First-principles data

- CsK$_{2}$Ag$_{2}$H$_{5}$ in No. 12, using the CsK$_{2}$Na$_{2}$H$_{5}$ cell parameters: HSE06 calculated smallest direct gap 2.752 eV
- CaO in No. 186: HSE06 calculated smallest direct gap 4.607 eV; vs experimental value: CaO (NaCl type, Fm-3m): smallest direct gap = 6.88 eV (single crystal, 2 K, direct gap at X point)
- MgCdHg$_{3}$S$_{5}$ in No. 160: M06-2X calculated smallest direct gap 3.500 eV
- BiBr$_3$Cl$_3$Li$_2$Rb in P1, biaxially strained by +0.5% in the (100) plane: GW (G0W0 from r²SCAN) calculated smallest direct gap 5.793 eV
- Y$_{2}$OSeF$_{2}$ in No. 166: MS1 calculated smallest direct gap 3.421 eV
- Sc3In2AlN6 in P-3m1: HSE06 calculated smallest direct gap 3.521 eV
- beta-BaZrF$_{6}$: HSE06 calculated smallest direct gap 8.871 eV
- Sr$_{3}$Sc$_{2}$Cu$_{2}$O$_{5}$S$_{2}$ in No. 139, using the Sr$_{3}$Sc$_{2}$Cu$_{2}$O$_{5}$Se$_{2}$ cell parameters: DD-PBE0 calculated smallest direct gap 3.001 eV; vs experimental value: unstrained Sr3Sc2Cu2O5S2 (I4/mmm): band gap = 3.1 eV
- AlB2N3 in Cmc21, at 4 GPa: GW (G0W0 from r²SCAN) calculated smallest direct gap 6.533 eV
- Cd$_{2}$Si$_{2}$P$_{3}$As in No. 5: PBEsol0 calculated smallest direct gap 2.477 eV
- SrThBr6 in R-3, -2% biaxial strain in the (0001) plane: HSE06 calculated smallest direct gap 5.559 eV
- Mg5S3SeTe in Imm2, +2.25% shear strain between [100] and [010]: CAM-B3LYP calculated smallest direct gap 5.599 eV, energy relative to the unstrained cell 0.557 meV/atom, shear stress 0.314 GPa
- rhombohedral LiNbO$_{3}$ in No. 161, (11$\bar{2}$0) biaxial strain, ε = -0.5%: HSE06 calculated smallest direct gap 5.151 eV, energy relative to the unstrained cell 0.420 meV/atom, mean in-plane stress, positive in tension -1.271 GPa; vs experimental value: unstrained LiNbO3 (R3c): smallest direct gap = 4.3 eV (single crystal, 298 K, direct transition)
- MgCu$_{2}$GeTe$_{4}$ in No. 121: r2SCAN calculated smallest direct gap 0.391 eV
- BaYCuSe$_{3}$ in No. 63: HSE06 calculated smallest direct gap 2.093 eV
- SrSnF$_{6}$ in No. 148: PBEsol calculated smallest direct gap 5.722 eV
- GeSi$_{3}$ in No. 8: HSE06 calculated smallest direct gap 1.419 eV
- BeZn$_{3}$Te$_{4}$ in No. 160: TASK calculated smallest direct gap 2.913 eV
- MgCd2SeSTe in Cm, +2% biaxial strain in the (001) plane: RS-DDH calculated smallest direct gap 2.166 eV
- CdZn$_{3}$S$_{3}$Se in No. 160, shear strain of +4.5% between the [0001] and [11$\bar{2}$0] directions: B3PW91 calculated smallest direct gap 2.623 eV
- CsNbCl$_{6}$ in No. 148: r2SCAN calculated smallest direct gap 2.647 eV
- BS in No. 42, using the BSe cell parameters: LDA calculated smallest direct gap 2.420 eV
- InAlN2 in P3m1: PBEsol calculated smallest direct gap 0.928 eV; vs experimental value: Al0.5In0.5N (alloy, wurtzite, P63mc): optical gap = 2.56 eV (film, sputtered on sapphire, degenerate n-type 10^20-10^21 cm-3, Burstein-Moss shifted)
- tetragonal perovskite PbTiO$_{3}$, shear strain of +1.5% between the [110] and [001] directions: HSE06 calculated smallest direct gap 3.961 eV, energy relative to the unstrained cell 0.416 meV/atom, shear stress 0.651 GPa
- Ba$_{2}$AlNbO$_{6}$ in No. 225, at a pressure of 6 GPa: HSE06 calculated smallest direct gap 4.529 eV
- Sn$_{2}$ZrF$_{8}$ in No. 12: LDA calculated smallest direct gap 3.829 eV
- chalcopyrite ZnSnP$_{2}$, +1.6% strain applied along the [001] axis: rSCAN calculated smallest direct gap 1.163 eV; vs experimental value: unstrained ZnSnP2 (chalcopyrite, I-42d): band gap = 1.64 eV (photoelectrochemical measurement)
- BCl$_2$CsO$_3$Zn$_2$ in R32, biaxially strained by -1% in the (0001) plane: WC calculated smallest direct gap 4.262 eV
- HfTi2SiO8 in Imm2: DSH calculated smallest direct gap 4.194 eV
- AuCuAl$_{2}$Se$_{4}$ in No. 82, shear strain of +1.12% between the [100] and [001] directions: r2SCAN calculated smallest direct gap 1.072 eV
- Be$_{4}$IrIn in No. 216: MS0 (remark: doubtful: the gap is so narrow that the bands may be crossed or inverted) calculated smallest direct gap 0.504 eV
- Sb3GaP4 in P3m1: HSE06 calculated smallest direct gap 1.214 eV, hole mass (harmonic mean over directions) 0.303 m_e